First-principles data

With r2SCAN, we obtain for Al₃Co₁₄Pr₂ (R3̄m, #166) a volume per atom of 13.5 Å³/atom.
With r²SCAN+rVV10, we obtain for NbYSi (P4/nmm, #129) a volume per atom of 20.7 Å³/atom.
Calculations on KAsBr4 (C2/c) with r²SCAN+rVV10 yield an E_form of -0.96 eV atom⁻¹.
Calculations on ZrGd₂O₅ (Pnma, #62) with r2SCAN yield a shear modulus μ of 72 GPa and a Young's modulus of 188 GPa.
Calculations on the (011̄2) Sn₂PdNa₆ surface (R3̄m, #166) with r2SCAN yield a work function Φ of 2.64 eV.
Calculations on RuMgB (P6₂22, #180) with r²SCAN+rVV10 yield a volume per atom of 13.5 Å³/atom.
Calculations on BiLa₁₂Sb₃O₂₈ (C2/m, #12) with r²SCANh yield a calculated band gap of 3.50 eV.
Calculations on MgSiAsP (I2₁2₁2₁, #24) (start: r²SCAN, carriers: electrons) with G0W0 from r²SCAN yield a G0W0 electron effective mass along the lightest direction of 0.35 m_0, a largest principal electron effective mass (G₀W₀) of 0.40 m_0, an assured G0W0 electron DOS effective mass of 0.36 m_0, a G₀W₀ conduction-band complexity factor of 1 and an assured electron complexity factor (G0W0) of 1.
With r2SCAN, we obtain for the (103) Be₃Pt₅ surface (P4/mmm, #123) a surface energy per unit area of 1.96 J/m².
Calculations on ZrLu₂O₅ (C2/c, #15) with G0W0 with spin-orbit coupling yield a calculated band gap of 6.44 eV.
Calculations on Ta₁₆ZrAl₇O₄₈ (Fmmm, #69) with r2SCAN yield a largest atom-resolved magnetic moment of 0.09 μ_B, a magnetisation μ0M of 0.01 T and a FM stabilisation energy against the most favourable competing order of 18 meV per magnetic atom.
With r2SCAN, we obtain for the (001) Ag₂BaGeS₄ surface (I4̄2m, #121) a surface energy per unit area of 0.35 J/m².
Calculations on SrTi2Nb2O6 (P4/mmm) with r2SCAN yield a mass per unit volume of 5.75 g/cm^3, a formation energy with respect to competing phases of 30 meV atom⁻¹, an atomization energy per atom of 6.59 eV atom⁻¹ and an electronic DOS g(EF) of 0.15 per eV per atom.
With r²SCAN+U, we obtain for V₂Ca₂O₇ (C2/m, #12) a volume per atom of 14.7 Å³/atom.
Calculations on Tl₁₃Na₄Rb₆ (Im3̄, #204) with r²SCAN+rVV10 yield a volume per atom of 34.0 Å³/atom.
With r²SCAN+rVV10, we obtain for neutral V_{Te} in ZrAg₂Te₃ (C2/m, #12) a vacancy-induced change in total magnetic moment of 0.00 μ_B.
With the study of a defect (r²SCAN, against HSE06's band edges), we obtain for Clᵢ in ν-DyBO₃ a ΔHf of the defect at EF = E_VBM + Eg/2 in its most favorable growth limit of 2.33 eV and a midgap interstitial formation energy E_form relative to the elemental phase of 1.13 eV.
Calculations on the (001) ZnBaB₂O₅ surface (C2, #5) with r2SCAN yield a surface energy per unit area of 0.56 J/m².
Calculations on AlMg₂Sc (Pmmm, #47) with r2SCAN yield a Wulff shape elongation of 1.09, a Wulff shape flatness of 1.02, a proportion of the equilibrium particle surface occupied by the dominant facet type of 41 %, a weighted surface energy of the Wulff shape of 1.20 J/m², a nanoparticle formation energy (size 5 nm) of -0.007 eV atom⁻¹ and a sphericity of the equilibrium crystal shape of 0.96.
Calculations on V on Mo's site in MoSeS (P-3m1) with the study of a defect (r²SCAN+rVV10, against HSE06's band edges) yield a ΔHf of the defect at EF = E_VBM + Eg/2 in its most favorable growth limit of -0.17 eV.
Experimentally, VFeO4 (P-1) has a formation enthalpy of -277.72 kcal/mol, or -2.0072 eV/atom (298 K). With r²SCAN+U, we obtain for triclinic VFeO₄ (P1̄, #2) an E_form of -2.07 eV atom⁻¹.
Calculations on L12 Co₃Ta with r2SCAN yield a shear modulus μ of 91 GPa and a Young's modulus of 244 GPa.
Calculations on BeB2C2 (Pmmn) with HSE06 yield a calculated smallest direct band-gap energy Eg,dir of 1.68 eV.
Calculations on Li_{Hg} in HgMg₂Se₃ (Cc, #9) with the study of a defect (r²SCAN+rVV10, along one configuration coordinate) yield a full width at half maximum of the defect emission at 300 K of 0.48 eV and a total Huang-Rhys (HR) factor of the defect centre of 29.4.
Calculations on BeZnTe₂ (P4̄m2, #115) with HSE06 yield a calculated smallest direct band-gap energy Eg,dir of 2.79 eV and a bandgap calculated with spin–orbit coupling (SOC) of 2.22 eV.
With r2SCAN, we obtain for olivine-type Mg₂GeS₄ an E_form of -1.17 eV atom⁻¹.
Calculations on the (011̄2) epsilon-Hf₃N₂ surface with r²SCAN+rVV10 yield a surface energy per unit area of 2.77 J/m².
With r²SCAN+rVV10, we obtain for Al3BC3 (P63/mmc) a magnetic moment of 0.00 Bohr magnetons per atom.
With r2SCAN, we obtain for Hg16Cd15AuO16Se16 (P1) a shear modulus μ of 13 GPa and a Young's modulus of 37 GPa.
With r²SCAN+rVV10, we obtain for In₂Se₂S (I4₁md, #109) a bulk modulus B0 of 20 GPa.
When GaS (P63/mmc) is measured, the volume is 21.57 Å³/atom (diffraction). With rev-vdW-DF2, we obtain for GaS (R-3m) a volume per atom of 22.0 Å³/atom.
Calculations on ordered Ge₀.₇₅Si₀.₂₅ (P4̄m2, #115) with r²SCAN+rVV10 yield a volume per atom of 21.9 Å³/atom.